First-principles data

Pd2CuZn2Al (space group Pmc21) / r2SCAN, from the optical spectrum / ωp,intra 7.13 eV
Hg2TeF5 (space group Cm, no. 8), wavelength: 633, thickness: 10 / r2SCAN, from the optical spectrum / ωp,intra 2.41 eV
SnSF (space group P2_13, no. 198) / r2SCAN, from the optical spectrum / ωp,intra 1.15 eV
Sc17CO6N10 (space group C2/m) / r2SCAN, from the optical spectrum / ωp,intra 3.86 eV
LaPt2O4 (space group P4_2/mmc, no. 131) / r2SCAN, from the optical spectrum / ωp,intra 3.15 eV
Sn4S5 (space group I4/m, no. 87) / r2SCAN+rVV10, from the optical spectrum / ωp,intra 3.73 eV
hexagonal W2N3 / r2SCAN, from the optical spectrum / ωp,intra 3.79 eV
Li4SiB2 (space group P-6m2, no. 187) / r2SCAN, from the optical spectrum / ωp,intra 5.22 eV
K2GeH2 (space group P-1, no. 2) / r2SCAN, from the optical spectrum / ωp,intra 2.23 eV
LiSc2Ag (space group F-43m, no. 216) / r2SCAN, from the optical spectrum / ωp,intra 1.69 eV
Ba7Bi8O24 (space group R32, no. 155) / r2SCAN, from the optical spectrum / ωp,intra 2.63 eV
YCCl (space group C2/m, no. 12) / r2SCAN, from the optical spectrum / ωp,intra 3.86 eV
LaTa2O6 (space group Pnma, no. 62) / r2SCAN, from the optical spectrum / ωp,intra 2.34 eV
Lu2PtTe (space group R-3m) / r2SCAN, from the optical spectrum / ωp,intra 3.32 eV
L12 Cu3Au (space group Pm-3m, no. 221) / r2SCAN, from the optical spectrum / ωp,intra 7.59 eV
Ti10O13N3 (space group Cmcm, no. 63) / r2SCAN, from the optical spectrum / ωp,intra 1.82 eV
Sc3InO2 (space group Pmmn, no. 59) / r2SCAN, from the optical spectrum / ωp,intra 1.73 eV
Ba8Bi6O21 (space group P-1, no. 2) / r2SCAN, from the optical spectrum / ωp,intra 1.11 eV
C15 MgCu2 / r2SCAN, from the optical spectrum / ωp,intra 7.70 eV
TaSe2 (space group R-3m, no. 166) / r2SCAN, from the optical spectrum / ωp,intra 4.39 eV; vs experiment: TaSe2 (P63/mmc): plasma energy = 0.746 eV (along c, from the spectral weight below 2,000 cm⁻¹, by infrared reflectivity, on a single crystal)
ZrTaC2 (space group R-3m), wavelength: 633, thickness: 10 / PBEsol, from the optical spectrum / ωp,intra 6.06 eV
MgHfZrN3 (space group C2/m) / r2SCAN, from the optical spectrum / ωp,intra 4.96 eV
Nb2VMo2ReAl2 (space group C2, no. 5), wavelength: 633, thickness: 10 / r2SCAN, from the optical spectrum / ωp,intra 2.61 eV
AlTi4Si2N8 (space group R3m, no. 160) / r2SCAN, from the optical spectrum / ωp,intra 3.66 eV
Ba2Pt2Zn (space group I4/mmm, no. 139) / r2SCAN, from the optical spectrum / ωp,intra 4.61 eV
Ta5As4 (space group I4/m, no. 87) / r2SCAN+rVV10, from the optical spectrum / ωp,intra 2.71 eV
CaCu4Au (space group F-43m) / r2SCAN, from the optical spectrum / ωp,intra 5.28 eV
WC-type MoN / r2SCAN+rVV10, from the optical spectrum / ωp,intra 7.85 eV
Li2MgGa (space group F-43m, no. 216), wavelength: 633, thickness: 10 / PBEsol, from the optical spectrum / ωp,intra 6.32 eV
Sc3ON2 (space group Immm) / r2SCAN, from the optical spectrum / ωp,intra 5.22 eV
Li4Bi3 (space group Pmmm, no. 47) / r2SCAN, from the optical spectrum / ωp,intra 6.23 eV
PtTe5 (space group P2_1/m, no. 11), wavelength: 633, thickness: 10 / r2SCAN, from the optical spectrum / ωp,intra 2.96 eV